Calculated properties

## zinc-blende ZnS, biaxial ε_∥ = -1%, (111) plane
PET-MAD-S 1.6 (machine-learned potential) results
V/N: 19.3 Å^3/atom
lab value: unstrained ZnS (F-43m): volume 19.78 Å³/atom (diffraction)

## BiCa₄Te₂Br (I4/mmm, no. 139)
r²SCAN results
V/N: 32.3 Å^3/atom

## Cd5SSe3Te (R3m), at 8 GPa
WC results
V/N: 25.7 Å^3/atom

## YHf₂N₃ (yttrium hafnium nitride) (P-3m1, no. 164)
MACE-MPA-0 (machine-learned potential) results
V/N: 12.5 Å^3/atom

## NiCo₂Si₃P₆ (C2, no. 5)
r2SCAN+rVV10 results
V/N: 16.4 Å^3/atom

## NaLiMgS2 (I-4m2)
PET-OMAD-S (machine-learned potential) results
V/N: 20.1 Å^3/atom

## Ti₃AlC (titanium aluminum carbide) (Pm-3m, no. 221), biaxial ε_∥ = -1.2%, (001) plane
mBEEF results
V/N: 14.0 Å^3/atom

## Mg₄BeS₄Te (R3m, no. 160)
HSE06 results
V/N: 22.9 Å^3/atom

## Sr2AgAs (R-3m)
TM results
V/N: 33.0 Å^3/atom

## Ta-Ru compound Ta₂Ru₃ (Fmmm, no. 69)
r2SCAN+D3(BJ)-ATM results
V/N: 15.5 Å^3/atom

## Cd₃Hg₂S₅ (cadmium mercury sulfide) (R3m, no. 160), -1% [0001] uniaxial strain
MS0 results
V/N: 25.7 Å^3/atom

## Ta-Pb compound Ta₂Pb (I4/mmm, no. 139), biaxial ε_∥ = -2.4%, (110) plane
HSE06 results
V/N: 19.0 Å^3/atom

## HgAg₂GeS₃Te (Cm, no. 8), biaxial ε_∥ = +1.5%, (001) plane
SevenNet-0 (machine-learned potential) results
V/N: 26.2 Å^3/atom

## MgGeN2 (R3m), +0.5% uniaxial strain along [0001]
AM05 results
V/N: 12.3 Å^3/atom

## ZnSeF (C2, no. 5)
HSE06 results
V/N: 22.8 Å^3/atom

## Sc-Ga compound ScGa (P2₁/m, no. 11)
PBEsol results
V/N: 19.4 Å^3/atom
lab value: ScGa (Cmcm): volume 19.98 Å³/atom (diffraction)

## TiTe₂ (titanium(IV) telluride) (P6₃mc, no. 186)
LDA results
V/N: 25.2 Å^3/atom
lab value: TiTe2 (P-3m1): volume 26.76 Å³/atom (diffraction)

## Pb₃Zn₂Te₅ (lead zinc telluride) (I-4m2, no. 119)
HSE06 results
V/N: 39.2 Å^3/atom

## Ag-In compound Ag₃In (I4/mmm, no. 139)
LDA results
V/N: 17.0 Å^3/atom
lab value: Ag3In (Pm-3m): volume 17.79 Å³/atom (diffraction)

## Y₂N (yttrium nitride) (P-3m1, no. 164)
optB88-vdW results
V/N: 21.0 Å^3/atom

## Ge₂SSeTe₂ (P3m1, no. 156)
LDA results
V/N: 22.6 Å^3/atom

## Rb2SrSnS4 (I-42m)
PBEsol+D3 results
V/N: 27.6 Å^3/atom

## Au-Ag-Zn compound Au₂AgZn (P4/mmm, no. 123), P = 6 GPa
r2SCAN+rVV10 results
V/N: 15.6 Å^3/atom

## RbF₂ (rubidium fluoride) (I4/mmm, no. 139)
vdW-DF-cx results
V/N: 18.6 Å^3/atom

## MgCu₂SnTe₄ (magnesium copper tin telluride) (I-42m, no. 121)
PBE0 results
V/N: 30.2 Å^3/atom

## Mg-Cu-In compound MgCuIn (I4mm, no. 107)
rMS-RPBEl results
V/N: 18.3 Å^3/atom

## BaAu₂PbTe₄ (barium gold lead telluride) (I222, no. 23)
r²SCAN results
V/N: 35.9 Å^3/atom

## ZrCl4 (I-42m), at 8 GPa
rVV10 results
V/N: 22.8 Å^3/atom
lab value: ZrCl4 (P2/c) at ambient pressure: volume 27.82 Å³/atom (diffraction)

## ZnAg₂GeS₂Te₂ (Fmm2, no. 42)
r2SCAN+SOC results
V/N: 25.8 Å^3/atom

## Al₃P₂As (Imm2, no. 44)
mBEEF results
V/N: 21.1 Å^3/atom

## AlB2-type calcium disilicide (P6/mmm, no. 191), P = 5 GPa
HSE06 results
V/N: 18.9 Å^3/atom
lab value: CaSi2 (P-3m1) at ambient pressure: volume 22.25 Å³/atom (diffraction)

## FePd (iron palladium) (I4₁/amd, no. 141), biaxial ε_∥ = +0.5%, (001) plane
HSE06 results
V/N: 14.2 Å^3/atom